{"formula": "In4PAs2Sb", "sg": "Pm", "case": "-0.75% biaxial strain in the (001) plane", "xc": "DFT-PBEsol", "longest distance from P to its first shell of neighbours [Å]": 2.603, "strain normal to the (001) plane [%]": 0.485}
{"formula": "cubic Al1 Ni2 O4", "sg": "Fd-3m, #227", "xc": "DFT-PBEsol", "remark": "doubtful", "density of states within about 0.4 eV of the Fermi level [states/eV per atom]": 0.509}
{"formula": "HfRhGe", "sg": "P-62m", "case": "+3% biaxial strain in the (10-10) plane", "xc": "PET-OMat-S (machine-learned potential)", "volume [Å³ per atom]": 17.1}
{"formula": "TiZrO4", "sg": "Cmmm", "case": "on the lattice of HfZrO4", "xc": "SevenNet-l3i5 (machine-learned potential)", "lowest optical phonon at the zone centre (negative if imaginary) [cm⁻¹]": -301.0}
{"formula": "tetragonal Au2 Ca2 Pb1", "sg": "P4/mbm, #127", "case": "under uniaxial strain of +2% in the [110] direction", "xc": "DFT-PBEsol", "density of states within about 0.2 eV of the Fermi level [states/eV per atom]": 0.421}
{"formula": "orthorhombic tridymite (SiO2)", "sg": "C2221", "case": "+1.5% biaxial strain in the (001) plane", "xc": "HSE06@PBE", "theoretical smallest direct gap [eV]": 7.356, "experiment": "unstrained SiO2 (P42/mnm): optical gap 8.75 eV (single crystal, 290 K, optical absorption threshold)"}
{"formula": "double perovskite Sr2AlSbO6", "case": "under uniaxial strain of +0.75% in the [110] direction", "xc": "PET-OMat-S (machine-learned potential)", "energy relative to the unstrained cell [meV/atom]": 0.536, "uniaxial stress, positive in tension [GPa]": 1.896}
{"formula": "Nb3CrN4", "sg": "Imm2", "xc": "PET-MAD-S 1.6 (machine-learned potential)", "volume [Å³ per atom]": 10.3}
{"formula": "trigonal Hf4 S2 Se8 Zr1", "sg": "P-3m1, #164", "case": "P = 4.5 GPa", "xc": "PBE+D3(BJ)", "change in volume [%]": -9.038}
{"formula": "trigonal C8 Si7 Sn1", "sg": "P3m1, #156", "xc": "SevenNet-l3i5 (machine-learned potential)", "bulk modulus [GPa]": 202}
{"formula": "Co3NiSi8", "sg": "R-3m", "case": "-3% biaxial strain in the (0001) plane", "xc": "DFT-PBEsol", "strain normal to the (0001) plane [%]": 2.544}
{"formula": "monoclinic N3 Sc2 Y1", "sg": "C2/m, #12", "xc": "MACE-MPA-0+D3(BJ) (machine-learned potential)", "shear modulus (Hill average) [GPa]": 149.1, "Young's modulus (Hill average) [GPa]": 352.2}
{"formula": "trigonal Al1 Cu2 Ga1 O4", "sg": "P-3m1, #164", "xc": "DFT-PBE", "lowest optical phonon at the zone centre (negative if imaginary) [cm⁻¹]": 61.74, "mean electronic relative permittivity": 5.643, "long-wavelength refractive index (mean over directions)": 2.375}
{"formula": "AuBe5-type LuCu5", "case": "under biaxial strain of +2% in the (001) plane", "xc": "PET-OMAD-S (machine-learned potential)", "energy relative to the unstrained cell [meV/atom]": 5.209, "mean in-plane stress, positive in tension [GPa]": 2.975}
{"formula": "tetragonal Nb1 O5 Ta1", "sg": "I4mm, #107", "xc": "DFT-r2SCAN", "volume [Å³ per atom]": 18.9}
{"formula": "tetragonal Al2 Co1 Cu1", "sg": "P4/mmm, #123", "xc": "DFT-r2SCAN", "remark": "doubtful: it includes the strain energy of another functional's geometry", "formation energy [eV per atom]": -0.41}
{"formula": "tetragonal Cd1 Mn1 Te2", "sg": "P4/mmm, #123", "xc": "DFT-PBEsol", "remark": "not the ground state", "magnetic moment [μB per atom]": 1.20}
{"formula": "hexagonal Ca1 Ga2", "sg": "P6_3/mmc, #194", "case": "under biaxial strain of +2% in the (0001) plane", "xc": "DFT-r2SCAN", "lowest optical phonon at the zone centre (negative if imaginary) [cm⁻¹]": 108.7}
{"formula": "AlCoPtNi", "sg": "Pmmm", "case": "+2% uniaxial strain along [001], other dimensions held", "xc": "DFT (LDA)", "magnetic moment [μB per atom]": 0.41}
{"formula": "orthorhombic Cd3 S5 Se1 Zn3", "sg": "Pmm2, #25", "case": "P = 12 GPa", "xc": "DFT-PBEsol", "longest distance from Se to its first shell of neighbours [Å]": 2.582, "change in volume [%]": -10.23}
{"formula": "triclinic Se7 Ta2 Te1 W2", "sg": "P1, #1", "case": "under uniaxial strain of +1.6% in the [001] direction", "xc": "PBE+D3(BJ)", "remark": "doubtful: it relaxed to a cell whose proportions differ from the given one's by over 8%", "density of states within about 0.4 eV of the Fermi level [states/eV per atom]": 0.495, "energy relative to the unstrained cell [meV/atom]": 2.083, "uniaxial stress, positive in tension [GPa]": 2.137}
{"formula": "Y2ScInN4", "sg": "R3m", "xc": "DFT-r2SCAN", "electron effective mass [electron masses]": 0.40}
{"formula": "orthorhombic Ge1 O5 W1", "sg": "Amm2, #38", "xc": "RPBE", "density of states within about 0.2 eV of the Fermi level [states/eV per atom]": 0.123}
{"formula": "FeCo3", "sg": "P4/mmm", "case": "+2% biaxial strain in the (100) plane", "xc": "DFT-PBE", "remark": "doubtful", "energy relative to the unstrained cell [meV/atom]": 9.471}
{"formula": "trigonal Mn1 Sr2 Te6 Ti1", "sg": "P-3m1, #164", "xc": "DFT-PBE", "density of states within about 0.2 eV of the Fermi level [states/eV per atom]": 0.609, "spin polarisation near the Fermi level [%]": 18.48, "largest spin moment on one atom [μB]": 3.428}
{"formula": "NbN", "sg": "I41md", "xc": "SevenNet-0 (machine-learned potential)", "shear modulus (Hill average) [GPa]": 144.3, "Young's modulus (Hill average) [GPa]": 374.6, "elastic constant C11 [GPa]": 558.5, "elastic constant C12 [GPa]": 214.7, "elastic constant C13 [GPa]": 195.2, "elastic constant C33 [GPa]": 470.6, "experiment": "NbN (hexagonal epsilon-NbN, P63/mmc): shear modulus 200.5 GPa (ceramic, 300 K, ultrasonic interferometry); NbN (ε, hexagonal, P63/mmc): Young's modulus 480 GPa"}
{"formula": "BeSe", "sg": "F-43m", "case": "on the lattice of BeS", "xc": "r²SCAN+D4", "Poisson's ratio (Hill average)": 0.300, "longitudinal speed of sound in a polycrystal [km/s]": 6.915, "transverse speed of sound in a polycrystal [km/s]": 3.698, "elastic Debye temperature [K]": 506.5}
{"formula": "orthorhombic Ba1 O6 Pb1 Ti2", "sg": "Amm2, #38", "xc": "DFT-r2SCAN", "remark": "doubtful: it includes the strain energy of another functional's geometry", "formation energy [eV per atom]": -2.99}
{"formula": "orthorhombic Ge1 Li2 O3", "sg": "Cmc2_1, #36", "xc": "rigid-ion Morse (force field)", "lowest optical phonon at the zone centre (negative if imaginary) [cm⁻¹]": 130.1}
{"formula": "hexagonal Ge1 Ir3 Ni3 Si2", "sg": "P-6, #174", "xc": "DFT-PBE", "volume [Å³ per atom]": 12.8}
{"formula": "hcp Hf", "xc": "LDA+SOC", "density of states within about 0.2 eV of the Fermi level [states/eV per atom]": 0.869}
{"formula": "Ge7Si", "sg": "C2/m", "case": "+1% biaxial strain in the (001) plane", "xc": "HSE06@PBE", "theoretical smallest direct gap [eV]": 0.717}